Computed values

* copper (Cu): PBE elastic constant C44 77.44 GPa [experiment: C44 75.4 GPa (at room temperature, by averaging published measurements, on single crystals)]
* Sn2TiTaO6 (P4/mmm): AM05 volume 12.5 Å³ per atom
* rock-salt AgF (Fm-3m): AM05 (remark: doubtful) density of states within about 0.2 eV of the Fermi level 0.189 states/eV per atom
* Cd4Zn4STe7 (Cm), (100) in-plane biaxial strain of +2%: MACE-MPA-0+D3(BJ) (machine-learned potential) volume 30.8 Å³ per atom
* MoSeTe, sheet: PBEsol (remark: doubtful) ionization potential 4.26 eV
* CsCr2O6 (Fd-3m), fixed CsMo2O6 cell: PBE mean distance to the nearest neighbour 2.075 Å, mean distance from the Cr site to its 6 nearest neighbours 1.916 Å
* CaLiNiP2 (I-4m2): BLYP lowest optical phonon at the zone centre (negative if imaginary) 140.4 cm⁻¹
* TaMoTe4 (P-6m2): r2SCAN+rVV10 (remark: doubtful: it includes the strain energy of another functional's geometry) formation energy -0.33 eV per atom
* Mn2Fe3Pt4Ni3 (Amm2), +3% uniaxial strain along [001]: PBE net magnetic moment 1.61 μB per atom
* TiPtS2Se2 (P3m1): rev-vdW-DF2 formation energy -0.85 eV per atom
* TlInTe5 (I-4), I-4 ordered phase, 33% dissimilar pairs: MACE-MPA-0 (machine-learned potential) energy relative to the I-4 order with 100% unlike pairs -3.659 meV/atom
* spinel cadmium thiochromite (Fd-3m), (001) in-plane biaxial strain of +0.75%: PBE largest spin moment on one atom 2.724 μB, energy relative to the unstrained cell 0.660 meV/atom, mean in-plane stress, positive in tension 0.718 GPa [experiment: unstrained CdCr2S4 (normal cubic spinel, Fd-3m): ordered moment 3 μB (single crystal, for Cr, 2 K, SQUID magnetometry)]